{"formula": "cubic strontium fluoride", "sg": "Fm-3m, #225", "xc": "optB88-vdW", "elastic tensor component C33 [GPa]": 122, "elastic tensor component C44 [GPa]": 31.0, "elastic tensor component C66 [GPa]": 31.0, "experimental value": "C44 = 31.28 GPa (fluorite, single crystal, 300 K, ultrasonic)"}
{"formula": "alpha-arsenic telluride", "sg": "C2/m, #12", "xc": "r2SCAN0", "bulk modulus K [GPa]": 17, "experimental value": "bulk modulus = 24 GPa (powder, high-pressure X-ray diffraction)"}
{"formula": "tetragonal LaC2", "sg": "I4/mmm", "xc": "HSE06", "atomic volume [Å^3/atom]": 16.9, "experimental value": "volume = 16.95 Å³/atom (diffraction)"}
{"formula": "rock-salt strontium selenide", "sg": "Fm-3m, #225", "xc": "LDA", "TO(Γ) frequency [cm^-1]": 143, "experimental value": "zone-centre TO phonon = 141 cm⁻¹"}
{"formula": "B4C", "sg": "Cm", "xc": "RPBE", "formation energy from the elements [eV per atom]": -0.09, "experimental value": "B4C (R-3m): formation enthalpy = -71.13 kJ/mol (298 K)"}
{"formula": "Be3Al2Si6O18", "sg": "P6/mcc", "xc": "optB88-vdW", "a [Å]": 9.286, "lattice constant c [Å]": 9.250, "experimental value": "a = 9.19 Å (beryl)"}
{"formula": "Na2ZnGe2Se6", "sg": "I4/mcm, #140", "xc": "PBE", "atomic volume [Å^3/atom]": 27.5, "experimental value": "volume = 25.62 Å³/atom (293 K, diffraction)"}
{"formula": "malayaite (CaSnSiO5)", "xc": "PBE+D3", "remark": "of the electrons alone, at long wavelengths", "refractive index": 1.86, "n_max − n_min": 0.0514, "experimental value": "refractive index = 1.784 (malayaite, at 589 nm, single value given for biaxial mineral)"}
{"formula": "orthorhombic alpha-copper(I) thiocyanate", "xc": "B3LYP", "atomic volume [Å^3/atom]": 18.0, "experimental value": "volume = 16.53 Å³/atom (diffraction)"}
{"formula": "Ce6Si4S17", "sg": "P-1, #2", "xc": "r2SCAN+D4", "formation energy from the elements [eV per atom]": -1.74}
{"formula": "LiBaF3", "sg": "Pm-3m", "xc": "PBE", "a [Å]": 4.036, "experimental value": "a = 3.995 Å (perovskite)"}
{"formula": "clinopyroxene calcium magnesium metasilicate", "xc": "BLYP", "bulk modulus K [GPa]": 90, "experimental value": "bulk modulus = 112.4 GPa (single crystal, single-crystal X-ray P-V data to 9.97 GPa)"}
{"formula": "K4Nb2S11", "sg": "Pca2_1, #29", "xc": "HSE06+D3", "calculated lowest direct bandgap [eV]": 2.26}
{"formula": "beta-NaFeO2-type lithium thiogallate", "case": "r2SCAN-optimized structure", "xc": "r2SCAN0", "calculated energy band gap [eV]": 5.26, "experimental value": "band gap = 4.15 eV (orthorhombic Pna21, single crystal, optical absorption)"}
{"formula": "TiOCl (titanium(III) oxychloride)", "sg": "Pmmn, #59", "xc": "rev-vdW-DF2", "bulk modulus K [GPa]": 40, "experimental value": "bulk modulus = 31 GPa (orthorhombic layered oxyhalide, ambient-pressure phase, 300 K, synchrotron x-ray powder diffraction)"}
{"formula": "LaAl", "sg": "Cmcm, #63", "xc": "LDA", "formation energy from the elements [eV per atom]": -0.40}